First-principles data

[r2SCAN meta-GGA] Sn2Ge3Si7 (space group Cm, No. 8), under uniaxial strain of +3% in the [001] direction: longest center-to-vertex distance in the Si coordination polyhedron = 2.543 Å, ⟨ε⊥⟩ = -0.489 %
[DFT (PBEsol)] Hf2PtNiSi2 (hafnium platinum nickel silicide) (space group P21/m, No. 11): calculated band gap = 0.00 eV
[DFT (PBEsol)] Ga4TeSeS2 (space group Ama2, No. 40): relative energy E_rel (reference: Fmm2 ordering) = -5.876 meV/atom
[DFT (PBE)] WSnS4 (tungsten tin sulfide) (space group I-4, No. 82): directionally averaged hole effective mass (harmonic mean) = 0.707 m_e
[HSE06 hybrid DFT] Sr2ZrTiO6 (strontium zirconium titanium oxide) (space group I4/m, No. 87), under uniaxial strain of -2.25% in the [110] direction: calculated band gap = 4.19 eV
[MS2] Fe3Si (space group Fm-3m): net spin moment = 1.04 μB/atom; vs experiment: saturation moment per atom 1.21 μB (D0_3 (AlFe3 type), 6.5 K)
[DFT-LDA] LiCuCl2 (space group R-3m), at 9 GPa: electron effective mass = 0.39 m_e
[WC] cubic BP: calculated band gap = 1.14 eV; vs experiment: band gap 2.0 eV (zinc blende)
[DFT (PBEsol)] L12 FePd3: DOS near EF (about ±0.2 eV) = 0.878 states/eV per atom, mean carrier speed at the Fermi energy = 3.008 10⁵ m/s, electron spin polarization in an energy window around EF = -45.46 %, largest local spin magnetic moment μ_spin = 3.319 μB; vs experiment: ordered moment 3.1 μB (ordered, for Fe)
[DFT (PBEsol)] RhCd2 intermetallic (space group P4/mmm, No. 123), biaxial ε∥ = -0.8%, (001) plane (remark: without LO-TO splitting): maximum zone-center phonon frequency (no LO-TO splitting) = 233 cm⁻¹
[r2SCAN meta-GGA] rock-salt BaS, at 2 GPa: calculated band gap = 2.52 eV; vs experiment: BaS (rock salt, Fm-3m) at ambient pressure: band gap 3.78 eV (indirect)
[B3LYP] Bi8Te9 (bismuth telluride) (space group R-3m, No. 166), biaxial ε∥ = -1%, (0001) plane (remark: doubtful): calculated band gap = 0.30 eV
[r2SCAN meta-GGA] Sr3In3Si2TaO14 (space group P321, No. 150): volume = 14.4 Å³/atom
[PET-OMat-S (machine-learned potential)] WMo2 intermetallic (space group Fmmm, No. 69), under uniaxial strain of +2% in the [001] direction: strain energy = 5.875 meV/atom, uniaxial normal stress (compression negative) = 5.882 GPa
[DFT-LDA] TlAlF4 (thallium aluminum fluoride) (space group P4/mmm, No. 123), under uniaxial strain of +3% in the [001] direction: volume = 13.6 Å³/atom; vs experiment: unstrained TlAlF4 (P4/mmm): volume 14.23 Å³/atom (diffraction)
[DFT-LDA] Pt2Ge (platinum germanide) (space group P63/mmc, No. 194), in the Co2Ge lattice: DOS near EF (about ±0.2 eV) = 0.403 states/eV per atom
[HSE06 hybrid DFT] GaAl2N3 (gallium aluminum nitride) (space group P3m1, No. 156), P3m1 chemical order, 17% hetero-pairs: calculated band gap = 4.46 eV; vs experiment: GaAl2N3 (alloy, P63mc): band gap 4.87 eV (film, optical transmittance and reflectance)
[r2SCAN meta-GGA] La4Al3FeO12 (space group Im-3m): largest local spin magnetic moment μ_spin = 0.891 μB
[DFT (PBE)] ordered In0.5Ga0.5N (space group P3m1, No. 156): E_f = -0.13 eV/atom
[DFT-LDA] Y6ScInN8 (yttrium scandium indium nitride) (space group C2/m, No. 12): volume = 13.4 Å³/atom
[PET-OMat-S (machine-learned potential)] MnCo4Ni3 intermetallic (space group P-4m2, No. 115): E_f = -0.02 eV/atom
[rSCAN] HfWO4 (hafnium tungsten oxide) (space group P4/mmm, No. 123): DOS near EF (about ±0.2 eV) = 0.630 states/eV per atom
[MACE-MPA-0 (machine-learned potential)] CoPtNiSi6 (cobalt platinum nickel silicide) (space group P3m1, No. 156): volume = 14.2 Å³/atom
[DFT (PBE)] CdHgZn2Te4 (space group P3m1): directionally averaged hole effective mass (harmonic mean) = 0.116 m_e
[DFT (PBE)] LaLuTa2O8 (space group C2), -2.4% biaxial strain in the (100) plane: electron effective mass = 1.32 m_e
[rSCAN] W2MoO9 (space group Cmmm), +2% biaxial strain in the (001) plane (remark: doubtful): electron effective mass = 0.26 m_e
[DFT (PBE)] MgAlLuO4 (magnesium aluminum lutetium oxide) (space group I4mm, No. 107): volume = 11.2 Å³/atom
[GW (G₀W₀@LDA)] Ga2AlP3 (space group P3m1), +2% biaxial strain in the (0001) plane, other dimensions held: calculated minimum direct energy gap = 2.224 eV
[r2SCAN meta-GGA] CdMnSSe (space group Cm, No. 8), +2.4% shear, axes [010] and [001]: largest local spin magnetic moment μ_spin = 4.303 μB
[HSE06@PBE] Hf2SnO6 (space group C2): calculated band gap = 5.34 eV
[PET-OMAD-S (machine-learned potential)] In5AlN4As2 (space group Cm, No. 8) (remark: without LO-TO splitting): maximum zone-center phonon frequency (no LO-TO splitting) = 642 cm⁻¹
[PW91] Cd2Hg2STe3 (space group Pm, No. 6): E_f = -0.34 eV/atom